Computed values

crystal; symmetry; case; method; remark; highest optical phonon frequency at Γ [cm^-1]; experimental value
Mo2Cu; P-3m1; -; EAM (force field); without LO-TO splitting; 219; -
ordered Hg0.5Zn0.5S0.875Se0.125; P3m1; -1.5% uniaxial strain parallel to [0001]; Stillinger-Weber (force field); without LO-TO splitting; 456; -
Ga2TeSe; R3m; at 2 GPa; PBE+D3(BJ); without LO-TO splitting; 304; -
ordered ZrGe0.5Si0.5O4; Cmm2; -; rigid-ion Morse (force field); without LO-TO splitting; 1012; -
MgCdZnO3; P3m1; [1-100] axis strained by +1.5%, remaining dimensions unchanged; PBE; without LO-TO splitting; 498; -
ordered PbHf0.5Ti0.5O3; P4mm; -; LDA; without LO-TO splitting; 787; -
antifluorite lithium oxide; -; biaxially strained by +3.6% in the (110) plane; r2SCAN; "doubtful; without LO-TO splitting"; 567; unstrained Li2O (antifluorite, Fm-3m): highest zone-centre phonon = 520 cm⁻¹ (powder, Raman spectroscopy)
ordered Cd0.5Zn0.5Se0.5Te0.5; Pmm2; biaxially strained by -0.8% in the (100) plane; BLYP+D3; without LO-TO splitting; 194; -
ordered CdS0.5Se0.5; P3m1; under biaxial strain of -4.5% in the (0001) plane, other dimensions fixed; MACE-MPA-0 (machine-learned potential); without LO-TO splitting; 279; -
half-Heusler MgNiBi; F-43m; at 1 GPa; CHGNet 0.3.0 (machine-learned potential); without LO-TO splitting; 157; -
hcp Cu; P63/mmc; +2% biaxial strain in the (11-20) plane; GFN1-xTB (tight binding); without LO-TO splitting; 129; -
β-tin silicon; -; +2.4% uniaxial strain parallel to [110]; RPBE; without LO-TO splitting; 306; unstrained Si (Fd-3m): highest zone-centre phonon = 521 cm⁻¹ (at room temperature, by Raman spectroscopy)
B6P; R-3m; at 4.5 GPa; PBE; without LO-TO splitting; 1071; -
VRuSi; F-43m; -; PBEsol; without LO-TO splitting; 291; -
InAlPBi; P3m1; -; MACE-MPA-0 (machine-learned potential); without LO-TO splitting; 347; -
silver sulphide; Fm-3m; lattice parameters set to Na2S values; PBEsol+D3(BJ); without LO-TO splitting; 63; -
MgZn3O4; Pmm2; -1.5% biaxial strain in the (001) plane; PBE; without LO-TO splitting; 540; -
AuCuCl2; P3m1; -; WC; without LO-TO splitting; 308; -
SiGe3; P-4m2; -; PBE; without LO-TO splitting; 383; -
Ba3TaTi2O9; P4/mmm; -; SevenNet-l3i5 (machine-learned potential); without LO-TO splitting; 587; -
Hg2Zn2S3Te; P3m1; -; PET-OMat-S (machine-learned potential); without LO-TO splitting; 290; -
lanthanum scandate; P3m1; -; PBE; without LO-TO splitting; 566; -
InBN2; Pmma; -; rVV10; without LO-TO splitting; 1271; -
ordered Cd0.25Hg0.25Zn0.5S; P3m1; under biaxial strain of +2.4% in the (0001) plane, other dimensions fixed; PBEsol; without LO-TO splitting; 315; -